DFT results

- rhombohedral Ag3TeI (space group R3, No. 146): HSE06 calculated direct band gap 1.64 eV
- orthorhombic BaIF (barium fluoride iodide) (space group Pnma, No. 62): HSE06 calculated direct band gap 5.54 eV
- orthorhombic Na2AuSb (space group Cmcm, No. 63): HSE06 calculated direct band gap 0.72 eV, density 5.80 g/cm³, decomposition energy (negative if stable) -55 meV/atom
- monoclinic CsZnSb2 (space group P21/c, No. 14): HSE06 calculated direct band gap 0.70 eV
- monoclinic AuS2 (space group C2/c, No. 15): HSE06 calculated direct band gap 2.05 eV
- cotunnite-type PbBr2 (space group Pnma): HSE06 calculated direct band gap 4.18 eV [observed: optical gap = 3.93 eV (8 K, two-photon excitation spectroscopy)]
- tetragonal NaSr2ReO6 (space group I4/m, No. 87): HSE06 calculated direct band gap 3.54 eV
- hexagonal LiSrIBr2 (space group P63/mmc, No. 194): r²SCAN calculated direct band gap 4.63 eV
- rhombohedral TiGe2N4 (space group R-3, No. 148): HSE06 calculated direct band gap 3.42 eV
- hexagonal Li2AlO2F (space group P63/mmc, No. 194): HSE06 calculated direct band gap 8.77 eV
- monoclinic CsGeI2Br (space group Pm, No. 6): HSE06 calculated direct band gap 1.04 eV, calculated band gap including spin-orbit coupling 0.94 eV
- orthorhombic Ca2HfS4 (space group Cmmm, No. 65): HSE06 calculated direct band gap 2.62 eV
- orthorhombic TiGe2TeF6 (space group Amm2, No. 38), no spin: r2SCAN+D4 calculated direct band gap 0.90 eV
- trigonal Sc2O2Se (space group P-3m1, No. 164): HSE06 calculated direct band gap 2.91 eV
- tetragonal InVO4 (indium orthovanadate) (space group I41/a, No. 88): HSE06 calculated direct band gap 3.27 eV
- cubic GdFe2H6 (space group F-43m, No. 216): HSE06 calculated direct band gap 1.52 eV, density 6.25 g/cm³
- monoclinic CsRbCu2Se2 (space group P21/m, No. 11): HSE06 calculated direct band gap 2.62 eV
- GaSnO(BO3) (space group Pnma): HSE06 calculated direct band gap 3.94 eV
- cubic K2NaGaH6 (space group Fm-3m, No. 225): HSE06 calculated direct band gap 2.51 eV
- triclinic CsGeTaS5 (space group P-1, No. 2): HSE06 calculated direct band gap 1.71 eV
- orthorhombic Zn(NH2)F (space group P212121, No. 19): r2SCAN+rVV10 calculated direct band gap 4.08 eV
- cubic Ca3Zn3W2O12 (space group Ia-3d, No. 230): HSE06 calculated direct band gap 4.42 eV, calculated band gap including spin-orbit coupling 4.37 eV
- trigonal Li2Al2Si3O10 (space group P3121, No. 152): HSE06 calculated direct band gap 6.76 eV
- thortveitite-type cadmium pyrovanadate: HSE06 calculated direct band gap 4.21 eV
- rhombohedral Ge5Te4Se (space group R3m, No. 160): HSE06 calculated direct band gap 1.06 eV
- cubic Na6MgCH4I8 (space group F-43m, No. 216): HSE06 calculated direct band gap 4.62 eV
- Sn2GeBr6 (space group C2/m): HSE06 calculated direct band gap 2.83 eV
- Hg2AsF3 (space group R-3m): r2SCAN+rVV10 calculated direct band gap 1.27 eV
- hexagonal KSnAs (space group P63mc, No. 186): HSE06 calculated direct band gap 0.92 eV
- orthorhombic SbF3 (Swarts reagent) (space group Pnma, No. 62): HSE06 calculated direct band gap 5.83 eV
- monoclinic Tl2Te3 (dithallium tritelluride) (space group Cc, No. 9): HSE06 calculated direct band gap 1.17 eV [observed: Tl2Te3 (C2/c): band gap = 0.7 eV (single crystal, conductivity and Hall effect)]
- tetragonal Rb2UHfO6 (space group P4/mmm, No. 123): HSE06 calculated direct band gap 3.40 eV, calculated band gap including spin-orbit coupling 3.09 eV